{"formula": "monoclinic Hf8C3N2", "sg": "C2/m", "xc": "r²SCAN", "volume [Å³ per atom]": 14.8}
{"formula": "hexagonal WSe", "sg": "P6_3/m", "case": "(12-30)-oriented surface", "xc": "r²SCAN", "surface energy [J/m²]": 0.05}
{"formula": "monoclinic Cu2Si2O5", "sg": "C2", "xc": "r²SCAN", "volume [Å³ per atom]": 15.9}
{"formula": "monoclinic NbSb2 (niobium diantimonide)", "sg": "C2/m", "xc": "r²SCAN", "shear modulus [GPa]": 74, "Young's modulus [GPa]": 180}
{"formula": "orthorhombic Ba3MgAu5", "sg": "Pmmn", "xc": "r²SCAN", "shear modulus [GPa]": 16, "Young's modulus [GPa]": 44}
{"formula": "orthorhombic Ti2Nb2W2HgBi", "sg": "Cmcm", "xc": "r²SCAN", "shear modulus [GPa]": 39, "Young's modulus [GPa]": 107}
{"formula": "CaBe8N6", "sg": "I-4", "xc": "r²SCAN", "calculated least direct gap [eV]": 3.63}
{"formula": "orthorhombic Pd29Tl7", "sg": "Pmm2", "case": "(001)-oriented surface", "xc": "r²SCAN", "adsorption energy of whole H2O in r2SCAN [eV]": -0.44}
{"formula": "PbLa31O32Se8S16", "sg": "Pmm2", "xc": "r²SCAN", "formation energy [eV per atom]": -3.07}
{"formula": "orthorhombic Pb2PtSn3O12", "sg": "Cmmm", "xc": "r2SCAN+rVV10", "volume [Å³ per atom]": 12.4}
{"formula": "Zr24Au10C12PS", "sg": "P21/m", "xc": "r²SCAN", "remark": "the magnetic order is undecided", "largest atomic moment [μB]": 0.03, "magnetisation [T]": 0.02, "size of the spin polarisation at Fermi level [%]": 2}
{"formula": "tetragonal MgHgCd2Se4", "sg": "I-42m", "xc": "r2SCAN+rVV10", "volume [Å³ per atom]": 27.9}
{"formula": "trigonal CaCdSe2", "sg": "P3m1", "xc": "r2SCAN+rVV10", "density [g/cm³]": 4.68, "energy above competing phases [meV/atom]": 113, "cohesive energy [eV/atom]": 3.66}
{"formula": "triclinic LiWO2", "sg": "P-1", "case": "(011)-oriented surface", "xc": "r²SCAN", "remark": "may be polar", "surface energy [J/m²]": 1.93}
{"formula": "orthorhombic Cu24Ge7Se", "sg": "Imm2", "case": "dilute Se dopant", "xc": "r²SCAN", "heat of solution of the dopant [eV]": 0.60, "heat of solution of the dopant at saturation [eV]": 1.22, "change of volume by one atom of the dopant [Å³]": 4.7, "binding energy of the dopant with a vacancy [eV]": 0.30}
{"formula": "Dion–Jacobson layered perovskite CsBa2Ta3O10", "xc": "r²SCAN", "binding energy of a hydrogen-like donor [meV]": 30.31, "orbital radius of a hydrogen-like donor [Å]": 8.4, "static permittivity that screens a point charge": 26.8}
{"formula": "cubic Y2MgAl", "sg": "Fm-3m", "xc": "r²SCAN", "bulk modulus [GPa]": 57}
{"formula": "monoclinic VS (vanadium monosulfide)", "sg": "C2/m", "xc": "r2SCAN+rVV10", "volume [Å³ per atom]": 15.9, "measured": "VS (P63/mmc): volume 14.21 Å³/atom (diffraction)"}
{"formula": "triclinic Bi3Ge5PoO15(BO3)", "sg": "P1", "xc": "r2SCANh", "volume [Å³ per atom]": 14.7}
{"formula": "monoclinic MoS2 (molybdenum(IV) sulfide)", "sg": "C2/m", "xc": "r2SCAN+D4", "density [g/cm³]": 4.88, "energy above competing phases [meV/atom]": 182, "states at Fermi level [per eV per atom]": 0.35, "measured": "MoS2 (molybdenite, P63/mmc): density 4.9982 g/cm³ (299 K, X-ray diffraction)"}
{"formula": "monoclinic Mg4Zn4P12ON24", "sg": "Cm", "xc": "r2SCAN+rVV10", "net magnetic moment [μB per atom]": 0.00}
{"formula": "Zn3IO6", "sg": "R3", "xc": "evGW0", "calculated band gap [eV]": 3.20}
{"formula": "monoclinic YV3O9", "sg": "C2/c", "xc": "r²SCAN", "shear modulus [GPa]": 17, "Young's modulus [GPa]": 42}
{"formula": "rhombohedral KScSeS", "sg": "R3m", "xc": "QSGW with the vertex", "band gap by QSGW with the vertex [eV]": 3.06, "least direct gap by QSGW with the vertex [eV]": 3.87}
{"formula": "monoclinic Rb6Ta5V5O28", "sg": "Cm", "case": "ion: Cu, by: interstitial, directions: 1", "xc": "a learned potential (on structures that it relaxed and DFT didn't)", "migration barrier for interstitial Cu along the easiest path, by a learned potential [eV]": 3.11}
{"formula": "hexagonal Sc3AlN2", "sg": "P6_3/mmc", "xc": "r²SCAN", "shear modulus [GPa]": 100, "Young's modulus [GPa]": 241}
{"formula": "hexagonal OsIr", "sg": "P-6m2", "xc": "r²SCAN", "net magnetic moment [μB per atom]": 0.00}
{"formula": "orthorhombic ZnBeTe2", "sg": "Pna2_1", "xc": "derived from a search for surface states (r2SCAN+rVV10)", "remark": "may differ on a face or cut of like energy", "share of the crystal's semilocal gap that the face keeps [%]": 96}
{"formula": "orthorhombic Pd3Au6Sn", "sg": "Cmmm", "case": "(110)-oriented surface", "xc": "r2SCAN+rVV10", "surface energy [J/m²]": 1.55}
{"formula": "fluorite-type cobalt disilicide", "sg": "Fm-3m", "case": "(111)-oriented surface, slab: large", "xc": "r²SCAN", "adsorption energy of H2O by r2SCAN [eV]": -0.30}
{"formula": "hexagonal LaNb3O6", "sg": "P6_3/mcm", "xc": "r²SCAN", "shear modulus [GPa]": 94, "Young's modulus [GPa]": 238}
{"formula": "tetragonal Ir3Pt19Cu2Si12", "sg": "P-42m", "xc": "r²SCAN", "volume [Å³ per atom]": 15.2}